GaBr2I (P-1), at 4 GPa / HSE06+D3 (remark: without LO-TO splitting) / highest zone-center phonon 325 cm⁻¹
wolframite indium tantalate (P2/c), ε = +1% along [010], all other strain components zero / DFT-r2SCAN (remark: without LO-TO splitting) / highest zone-center phonon 811 cm⁻¹; vs expt.: unstrained InTaO4 (P2/c): highest zone-centre phonon = 829 cm⁻¹ (powder, Raman scattering)
Hg2S3Se2TeZn4 (C2) / DFT-r2SCAN (remark: without LO-TO splitting) / highest zone-center phonon 291 cm⁻¹
Bi2O2S (bismuth oxysulfide) (P-3m1), -1% equibiaxial strain in (0001) / SOGGA11 (remark: without LO-TO splitting) / highest zone-center phonon 376 cm⁻¹
BeCdSeTe (Pmm2), +1.5% equibiaxial strain in (100) / DFT-r2SCAN (remark: without LO-TO splitting) / highest zone-center phonon 450 cm⁻¹
BeCN2 (I-4m2) / DFT (LDA) (remark: without LO-TO splitting) / highest zone-center phonon 2193 cm⁻¹
F3HLi4 (Pm-3m) / DFT-HSE06 (remark: without LO-TO splitting) / highest zone-center phonon 967 cm⁻¹
AlO4W (Cmmm), +1% equibiaxial strain in (001) / DFT-HSE06 (remark: without LO-TO splitting) / highest zone-center phonon 880 cm⁻¹